- Ba₆PN₂ (P1̄), neutral point defect V_{Ba} (next to 3 N), supercell of 36 atoms: HSE12s DOS near E_F (about ±0.4 eV) 0.369 states/eV per atom
- BiAu₃Ca₂ (P6/mmm): DFT (r2SCAN) (remark: doubtful) DOS near E_F (about ±0.4 eV) 0.345 states/eV per atom
- BiCuMg₁₄ (P6̄m2): PBEsol+SOC DOS near E_F (about ±0.4 eV) 0.423 states/eV per atom
- Ti2GaC MAX phase (P63/mmc), In substituting for Ti, 1 in 16: HSEsol DOS near E_F (about ±0.4 eV) 0.258 states/eV per atom
- AlZr₃C₂ MAX phase (P6₃/mmc), point defect In_{Al}, on 1 of 6 sublattice sites: GAM DOS near E_F (about ±0.4 eV) 0.297 states/eV per atom
- V₂TiZrSi₈ (P1): HISS DOS near E_F (about ±0.4 eV) 0.306 states/eV per atom
- ZrV3Mo2N6 (P3m1), neutral C interstitial, 48-atom cell: DFT (r2SCAN) DOS near E_F (about ±0.4 eV) 0.476 states/eV per atom
- IrCo2NiAl4 (R-3m): SOGGA DOS near E_F (about ±0.4 eV) 0.458 states/eV per atom, spin polarization P close to the Fermi level 3.09 %, maximum local spin moment 0.493 Bohr magnetons
- Y8PTe4Se3 (R-3m), neutral Y vacancy (next to 3 Se and 3 Te), 32-atom cell: DFT (r2SCAN) DOS near E_F (about ±0.4 eV) 0.391 states/eV per atom
- Hf₄CaS₈ (R3̄m), point defect W_{Hf} (site 1 of 2), on 1 of 8 sublattice sites: OFR2 DOS near E_F (about ±0.4 eV) 0.310 states/eV per atom
- RhTaP (Pnma), point defect S_{P}, on 1 of 8 sublattice sites: DFT (PBEsol) DOS near E_F (about ±0.4 eV) 0.556 states/eV per atom
- Zn₃PtY₂ (Pmm2), point defect Cd_{Zn} (next to 2 Pt and 1 Zn), on 1 of 24 sublattice sites: DFT (r2SCAN) DOS near E_F (about ±0.4 eV) 0.590 states/eV per atom
- Fe₃Ge (Pm3̄m): DFT (PBEsol) DOS near E_F (about ±0.4 eV) 0.932 states/eV per atom, spin polarization P close to the Fermi level -52.18 %, maximum local spin moment 2.120 Bohr magnetons [experimental value: ordered moment 2.2 μB (for Fe, by magnetisation measurements)]
- Hf₂GeSb (R3m), neutral point defect V_{Ge}, supercell of 28 atoms: HISS DOS near E_F (about ±0.4 eV) 0.385 states/eV per atom
- Al₄GaInY₂ (P4/mmm): hybrid DFT (HSE06) DOS near E_F (about ±0.4 eV) 0.292 states/eV per atom, ΔE_mix vs. P4/mmm YGaAl₂ and P4/mmm YInAl₂ 1.068 meV atom⁻¹
- Ga₂MgCa₅ (Fmmm): DFT (r2SCAN) DOS near E_F (about ±0.4 eV) 0.828 states/eV per atom
- Hf₅Ge₃ (P6₃/mcm), point defect In_{Hf} (8-fold site), on 1 of 20 sublattice sites: DFT (PBEsol) DOS near E_F (about ±0.4 eV) 0.541 states/eV per atom
- Mo₃TaS₇Se (P3m1): r²SCAN+rVV10 DOS near E_F (about ±0.4 eV) 0.188 states/eV per atom
- CuAuNiCoN (Pmmm): TASK DOS near E_F (about ±0.4 eV) 0.535 states/eV per atom, spin polarization P close to the Fermi level -59.61 %, maximum local spin moment 1.805 Bohr magnetons
- Y₃MgC (Pm3̄m), neutral point defect V_{C}, supercell of 40 atoms: OFR2 DOS near E_F (about ±0.4 eV) 1.011 states/eV per atom
- Sn₃Ga₈Ca₄Ge (I4/mmm): AM05 DOS near E_F (about ±0.4 eV) 0.457 states/eV per atom
- C15 NbCo2 (Fd-3m): DFT (r2SCAN) DOS near E_F (about ±0.4 eV) 1.426 states/eV per atom
- NbBe₁₂ (I4/mmm): DFT (r2SCAN) DOS near E_F (about ±0.4 eV) 0.184 states/eV per atom
- Fe₃VZr₂ (R3̄m): DFT (LDA) DOS near E_F (about ±0.4 eV) 1.236 states/eV per atom, spin polarization P close to the Fermi level -12.71 %, maximum local spin moment 1.216 Bohr magnetons